Simulation summary

r²SCAN run on Al2PAs in #166 finished: V/N = 17.1 Å3/atom
SCAN run on zinc-blende AlP finished: V/N = 20.5 Å3/atom
GGA-PBEsol run on 2H-SiC in P63mc, -0.5% biaxial strain in the (10-10) plane finished: V/N = 10.3 Å3/atom; vs experimental value: unstrained SiC (P63mc): volume = 10.34 Å³/atom (diffraction)
DFT-LDA run on chalcopyrite Ga2PAs in I-42d finished: V/N = 20.7 Å3/atom
r²SCAN run on hcp Na finished: V/N = 37.7 Å3/atom; vs experimental value: volume = 37.81 Å³/atom (5 K, diffraction)
PET-MAD-S 1.6 (machine-learned potential) run on Pt2Si in #139, at p = 2.5 GPa (remark: doubtful) finished: V/N = 15.2 Å3/atom; vs experimental value: Pt2Si (I4/mmm) at ambient pressure: volume = 15.49 Å³/atom (diffraction)
PET-MAD-S 1.6 (machine-learned potential) run on stishovite (SiO2) in P42/mnm, -1% uniaxial strain along [110] finished: V/N = 7.7 Å3/atom; vs experimental value: unstrained SiO2 (P42/mnm): volume = 7.75 Å³/atom (diffraction)
GFN1-xTB (tight binding) run on CSi3 in #115 finished: V/N = 16.0 Å3/atom
PET-OMAD-S (machine-learned potential) run on GaScAl2N4 in #166 finished: V/N = 9.3 Å3/atom
PET-OMAD-S (machine-learned potential) run on α-Zr in #194 finished: V/N = 22.5 Å3/atom; vs experimental value: volume = 23.28 Å³/atom (diffraction)
PW91 run on WMoC in R3m finished: V/N = 12.5 Å3/atom
BLYP run on ScAlN2 in #12 finished: V/N = 12.2 Å3/atom
SCAN run on CsAu3Se2 in #164 finished: V/N = 30.7 Å3/atom; vs experimental value: volume = 29.64 Å³/atom (diffraction)
vdW-DF run on NaNCO in R3m, -2% biaxial strain in the (11-20) plane finished: V/N = 14.6 Å3/atom; vs experimental value: unstrained NaNCO (R3m): volume = 13.93 Å³/atom (diffraction)
GGA-PBEsol run on CaCuSe2 in P4/mmm finished: V/N = 22.2 Å3/atom
r²SCAN run on GaBP2 in #156 finished: V/N = 15.8 Å3/atom
MACE-MPA-0 (machine-learned potential) run on rock-salt AgCl in #225, initial structure: rock salt finished: V/N = 22.3 Å3/atom; vs experimental value: volume = 21.33 Å³/atom (diffraction)
GFN1-xTB (tight binding) run on hexagonal-diamond Ge in P63/mmc, at 1.5 GPa finished: V/N = 23.9 Å3/atom; vs experimental value: Ge (Fd-3m) at ambient pressure: volume = 22.64 Å³/atom (298 K, diffraction)
GGA-PBEsol run on SnSiO4 in I41/amd (remark: doubtful) finished: V/N = 10.7 Å3/atom
PET-MAD-S 1.6 (machine-learned potential) run on AuPd2CuSn2 in #164 finished: V/N = 17.2 Å3/atom
GGA-PBEsol run on galena (PbS) in #225 finished: V/N = 25.6 Å3/atom; vs experimental value: volume = 25.91 Å³/atom (150 K, diffraction)
r²SCAN run on rock-salt ScAs finished: V/N = 20.6 Å3/atom; vs experimental value: volume = 20.39 Å³/atom (diffraction)
DFT-LDA run on rock-salt SrS in Fm-3m, +2.4% uniaxial strain along [111] finished: V/N = 26.0 Å3/atom; vs experimental value: unstrained SrS (Fm-3m): volume = 27.14 Å³/atom (diffraction)
MACE-MPA-0 (machine-learned potential) run on MoRu3 in P-6m2 finished: V/N = 14.3 Å3/atom